Q: What does r²SCAN give for ordered Ba<sub>0.5</sub>Sr<sub>0.5</sub>HfO<sub>3</sub> (R3, no. 146) (remark: without LO-TO splitting)?
A: The ω<sub>max</sub>(Γ) is 673 cm-1.

Q: What does AM05 give for NbTi2InB (P4/mmm)?
A: The volume is 16.1 Å³ per atom.

Q: What does r²SCAN give for La<sub>3</sub>AuIn<sub>2</sub> (P4/mmm, no. 123)?
A: The volume is 29.6 Å³ per atom.

Task: estimate the BEEF-vdW result for FeCo2Al4 (I4/mmm).
Answer: total magnetic moment per atom 0.02 μ_B/atom

Q: What does PET-MAD-S 1.6+D3(BJ) (machine-learned potential) give for fluorite-type MgF<sub>2</sub>?
A: The volume is 9.8 Å³ per atom.
As measured, MgF2 (P42/mnm) has a volume of 10.73 Å³/atom (diffraction).

Q: What does PBEsol give for V<sub>2</sub>In<sub>2</sub>N (R-3m, no. 166) (remark: doubtful: the cell may not be fully relaxed; without LO-TO splitting)?
A: The ω<sub>max</sub>(Γ) is 605 cm-1.

Task: estimate the SevenNet-l3i5 (machine-learned potential) result for Pt<sub>2</sub>Cu<sub>3</sub> (R-3m, no. 166).
Answer: Voigt–Reuss–Hill shear modulus 61.08 GPa, E<sub>VRH</sub> 165.3 GPa, single-crystal elastic constant C11 309.4 GPa, single-crystal elastic constant C12 160.0 GPa, single-crystal elastic constant C13 122.1 GPa and single-crystal elastic constant C33 274.1 GPa

Task: estimate the r²SCAN result for CaCu4In (F-43m) (+1.5% uniaxial strain along [001]) (remark: without LO-TO splitting).
Answer: ω<sub>max</sub>(Γ) 246 cm-1

Task: estimate the MACE-MPA-0 (machine-learned potential) result for W4Ru (I4/mmm).
Answer: Voigt–Reuss–Hill shear modulus 94.50 GPa, E<sub>VRH</sub> 256.3 GPa, single-crystal elastic constant C11 369.2 GPa, single-crystal elastic constant C12 262.6 GPa, single-crystal elastic constant C13 249.9 GPa and single-crystal elastic constant C33 408.8 GPa

Task: estimate the SG4 result for ordered CeMnSi<sub>0.25</sub>Ge<sub>0.75</sub> (I4mm, no. 107) (remark: doubtful: the result may have an error that comes from the set-up or the analysis).
Answer: near-Fermi-level density of states (DOS, window half-width ≈ 0.4 eV) 1.992 states/eV per atom

Q: What does PET-OMAD-S (machine-learned potential) give for Nb<sub>3</sub>Au (P4/mmm, no. 123)?
A: The volume is 17.4 Å³ per atom.
In the lab, Nb3Au (Pm-3n) shows a volume of 17.56 Å³/atom (diffraction).

Q: What does HSE06 give for LuInV<sub>2</sub>O<sub>8</sub> (I-4m2, no. 119)?
A: The lattice parameter a is 6.929 angstrom, the unit-cell parameter c is 6.240 angstrom, the density is 5.761 g/cm^3 and the mean NN distance is 1.781 angstrom.

Q: What does r²SCAN give for AgAlS2 (R-3m) (-1.2% uniaxial strain along [1-100])?
A: The E(ε) − E(0) is 0.896 meV/atom and the uniaxial tensile stress (negative in compression) is -1.176 GPa.

Q: What does mTASK give for Ca<sub>4</sub>Bi<sub>2</sub>O (I4/mmm, no. 139)?
A: The theoretical smallest direct gap is 2.349 eV.

Q: What does PBEsol give for InGaS2 (Ima2)?
A: The directionally averaged hole effective mass (harmonic mean) is 0.457 mₑ and the maximum zone-centre phonon frequency ω<sub>max</sub> of the modelled cell is 393.7 cm-1.

Task: estimate the MACE-MPA-0 (machine-learned potential) result for Ag<sub>2</sub>HgSiS<sub>4</sub> (Pmn2<sub>1</sub>, no. 31).
Answer: volume 23.2 Å³ per atom